Calculations on tetragonal KBrF4 (space group I4/mcm, no. 140) with PBE0 yield a calculated VBM–CBM gap of 6.07 eV.
Calculations on orthorhombic AlCu2BS4 (space group Pmn21, no. 31) with DFT-HSE06 yield a calculated Eg^dir of 2.81 eV.
Calculations on orthorhombic Fe2O3 (space group Imma, no. 74) with DFT-HSE06 yield a calculated VBM–CBM gap of 2.56 eV. In experiments on Fe2O3 (phase not stated), the band gap is 2.2 eV (bulk).
With r²SCAN+rVV10, we obtain for orthorhombic BiOBr (space group Pnma, no. 62) a formation enthalpy of -1.20 eV/atom. In the lab, BiOBr (P4/nmm) shows a formation enthalpy of -297 kJ/mol.
With DFT-HSE06, we obtain for orthorhombic CdHgK2P2 (space group Ibam, no. 72) a calculated VBM–CBM gap of 0.80 eV.
With DFT-HSE06, we obtain for monoclinic CdBiO2I (space group P21/m, no. 11) a calculated Eg^dir of 3.42 eV. As measured, CdBiO2I (alloy, I4/mmm) has a band gap of 2.52 eV (nanostructure, optical absorption edge).
With DFT-HSE06, we obtain for B1 KF a formation enthalpy of -2.79 eV/atom. Experiment gives it a formation enthalpy of -562.4 kJ/mol (298 K).
With DFT-r2SCAN, we obtain for tetragonal Zn4BaSiAs2 (space group P4/mmm, no. 123) a crystal density of 5.80 g/cc, an atomisation energy per atom of 2.75 eV/atom and a DOS at the Fermi level of 0.12 per eV per atom.
With r²SCAN+U, we obtain for monoclinic PdMnF6 (space group P21/c, no. 14) a net magnetic moment μ of 0.62 μB/atom.
Calculations on rhombohedral Au3BiI6 (space group R-3, no. 148) with r²SCAN+rVV10 yield a crystal density of 7.04 g/cc, an energy above the lowest-energy combination of other phases of 43 meV per atom and an atomisation energy per atom of 2.45 eV/atom.
Calculations on hexagonal Pb3CuSm5 (space group P63/mcm, no. 193) with DFT-r2SCAN (remark: 4f levels left out) yield a calculated VBM–CBM gap of 0.00 eV.
With r²SCAN+U, we obtain for monoclinic AuCoF8 (space group C2/m, no. 12) a formation enthalpy of -1.41 eV/atom.
Calculations on cubic VRuSr2O6 (space group Fm-3m, no. 225) with DFT-r2SCAN yield a crystal density of 6.03 g/cc, an energy above the lowest-energy combination of other phases of 63 meV per atom, an atomisation energy per atom of 5.73 eV/atom and a DOS at the Fermi level of 0.22 per eV per atom.
Calculations on trigonal Bi2Ge2S5 (space group P-3m1, no. 164) with DFT-PBE yield a volume per atom of 25.5 Å³ per atom.
Calculations on rhombohedral Lu2SeF4 (space group R-3m, no. 166) with DFT-r2SCAN yield a net magnetic moment μ of 0.00 μB/atom.
Calculations on monoclinic Ti3O4F4 (space group C2, no. 5) with r²SCAN+rVV10 yield a net magnetic moment μ of 0.00 μB/atom.
Calculations on orthorhombic ordered CsTe0.5Se0.5 (space group Imm2, no. 44) with r²SCAN+rVV10 yield a crystal density of 3.74 g/cc, an energy above the lowest-energy combination of other phases of 74 meV per atom and an atomisation energy per atom of 2.76 eV/atom.
With DFT-r2SCAN, we obtain for WP2 (space group Cmc21) a shear modulus G of 144 GPa and an elastic modulus of 348 GPa.
Calculations on tetragonal Zn4RbP3 (space group P4/mmm, no. 123) with DFT-r2SCAN yield a net magnetic moment μ of 0.00 μB/atom.
Calculations on two-layer pseudowollastonite (CaSiO3) (space group C2/c) with DFT-r2SCAN yield a crystal density of 2.92 g/cc, an energy above the lowest-energy combination of other phases of 17 meV per atom and an atomisation energy per atom of 6.31 eV/atom. Experimentally, CaSiO3 (C2/c) has a density of 2.9 g/cm³ (pseudowollastonite).
With the study of doping limits (r²SCAN+rVV10, against HSE06's band edges), we obtain for tetragonal AlSbO4 (space group I41md, no. 109) an EF − EV at the p-type doping limit of 1.23 eV and an n-type dopability limit below the conduction-band minimum (CBM) of -0.01 eV.
With r²SCAN+U, we obtain for rhombohedral CrCaF6 (space group R-3, no. 148) a crystal density of 2.99 g/cc and an energy above the lowest-energy combination of other phases of -20 meV per atom.
Calculations on orthorhombic NiZrGe (space group Pnma, no. 62) with DFT-PBE yield a formation enthalpy of -0.80 eV/atom.
With DFT-r2SCAN, we obtain for KMn2CuP2 (space group I4/mmm) a formation enthalpy of -0.52 eV/atom.
Calculations on trigonal TlNO2 (space group P3121, no. 152) with DFT-PBEsol yield a formation enthalpy of -0.45 eV/atom. When TlNO2 (cubic, Pm-3m) is measured, the formation enthalpy is -142 kJ/mol (298 K).
With DFT-PBE, we obtain for cubic WNa2O4 a calculated Eg^dir of 4.96 eV.
With DFT-r2SCAN, we obtain for monoclinic CuTl7F9 (space group C2/m, no. 12) a crystal density of 8.01 g/cc, an energy above the lowest-energy combination of other phases of 68 meV per atom and an atomisation energy per atom of 3.37 eV/atom.
With r²SCAN+rVV10, we obtain for monoclinic VScCO2 (space group P21/m, no. 11) a volume per atom of 10.5 Å³ per atom.
Calculations on MgV2F6 (space group P-31m) with r²SCAN+U yield a calculated Eg^dir of 3.30 eV.
Calculations on tetragonal Sn2AgLu (space group P4/mmm, no. 123) with DFT-r2SCAN yield a shear modulus G of 23 GPa and an elastic modulus of 62 GPa.
With DFT-HSE06, we obtain for tetragonal SrRaSF2 (space group P4/nmm, no. 129) a calculated VBM–CBM gap of 4.40 eV.
Calculations on rhombohedral Ag3K2RbAs2 (space group R-3m, no. 166) with r²SCAN+rVV10 yield a net magnetic moment μ of 0.00 μB/atom.